DFT results

[HSE06] Ta₂Ca₄O₉ (No. 14): ΔHf = -3.15 eV/atom
[r²SCAN] Mn₂ThSi₂ (No. 139): ΔHf = -0.64 eV/atom
[r²SCAN] MnCaSe₂ (No. 115): ΔHf = -1.44 eV/atom
[r²SCANh] Ga₂MgO₄ (No. 14): ΔHf = -2.29 eV/atom
[HSE06+D3] Al₂Se₃ (No. 166): ΔHf = -0.94 eV/atom [expt.: Al2Se3 (Cc): formation enthalpy = -566.8 kJ/mol (powder, 298 K, tabulated standard enthalpy of formation)]
[HSE06] Cu2In2Se3S (C2): ΔHf = -0.60 eV/atom
[r²SCAN+rVV10] TiRb₂TeS₂ (No. 63): ΔHf = -1.49 eV/atom
[PBEsol] InLa₅Te₄ (No. 87): ΔHf = -1.37 eV/atom